Computed values

formula	symmetry	system	method	remark	result	experimental value
V2CrMn	P4/mmm	substitutional Sb impurity at the Cr site, on 1 of 8 sublattice sites	HSEsol	-	density of states within about 0.4 eV of the Fermi level 0.427 states/eV per atom	-
V3Ni2 (110)	I4/mmm	7.0 Å thin film	r2SCAN	-	density of states within about 0.2 eV of the Fermi level 1.419 states/eV per atom	-
Ca3Al4Sn2	P31m	neutral Ca on the Sn site, 54-atom simulation cell	r2SCAN	-	mean outward shift of the defect site's first shell of neighbours 0.144 Å; largest shift of a host atom 0.185 Å	-
Nb4AlC2As	P-6m2	neutral As-on-Nb antisite (site 2 of 2), 32-atom cell	HSE06	-	density of states within about 0.4 eV of the Fermi level 0.313 states/eV per atom	-
PdPt2Sb2 (10-11)	R-3m	10.3 Å thin film	PBEsol	doubtful	density of states within about 0.2 eV of the Fermi level 0.409 states/eV per atom	-
Al5P2AsSb2 (11-20)	R3m	6.1 Å thin film	HSE06	-	ionization energy 5.47 eV	-
MgPd5Al4	P4/mmm	(110) surface, 8.6 Å film	PBEsol	-	work function 4.63 eV	-
SrPdIn	Pnma	-	r2SCAN	-	lattice constant a 7.614 Å; lattice constant b 4.593 Å; lattice constant c 8.545 Å	-
MgZn3Se3Te (11-20)	R3m	10.3 Å thin film	r2SCAN	-	electron affinity 3.46 eV	-
GdSI	Pmmn	sheet, 1 layer	HSEsol	-	hole mass (harmonic mean over directions) 0.430 m_e; largest spin moment on one atom 7.017 μB	-
Cd3ZnTe4	Pm	-	r2SCAN	-	lattice constant a 7.479 Å; lattice constant b 4.540 Å; lattice constant c 7.895 Å	-
SrMgBiI	R-3m	sheet, 1L	rVV10	-	cleavage energy 0.23 J/m²	-
ScNbB3 (001)	Cmcm	9.3 Å thin film	HSE06	-	density of states within about 0.2 eV of the Fermi level 0.273 states/eV per atom	-
Ag3AsO4 (silver(I) arsenate)	R3c	-	PBEsol	-	volume 14.2 Å³ per atom	Ag3AsO4 (P-43n): volume 14.31 Å³/atom (diffraction)
CaMg2AsSb	P3m1	neutral Mg self-interstitial, supercell size: 45 atoms, reference: pure elements	r2SCAN	-	formation energy 2.15 eV	-
Zr3Al2O	P4132	Cl substituting for O, 1 in 4	HSE06	-	substitution energy 3.94 eV	-
HfNb2Mo8	C2/m	(100) surface, 7.8 Å film	PBEsol	-	theoretical band gap 0.00 eV	-
Hf5TaFe4	P4/mmm	-	r2SCAN	-	bulk modulus 172 GPa	-
Cs2Ti2Te3Se	P1	-	HSE06	-	magnetic moment 0.25 μB per atom	-
CaZrNb2O8	I-4m2	-	r2SCAN	-	elastic constant C33 307.7 GPa; elastic constant C44 23.10 GPa; Poisson's ratio (Hill average) 0.367; longitudinal speed of sound in a polycrystal 6.719 km/s; transverse speed of sound in a polycrystal 3.075 km/s; elastic Debye temperature 429.4 K	-
NiNbP2	P63/mmc	-	PBEsol	-	theoretical band gap 0.00 eV	-
K2AgAuZrTe4	C222	-	BLYP	-	theoretical band gap 1.18 eV	-
C15 YbFe2	-	neutral Fe on the Yb site, 24-atom supercell, Yb-rich conditions	HSE06	doubtful: it includes the strain energy of another functional's geometry	formation energy -4.02 eV	-
K3Na3Pt3SbTe5	Cm	close pair	HSE06	doubtful: the reference from which the result counts may be unsound	interaction energy of the pair (negative for attraction) -0.258 eV	-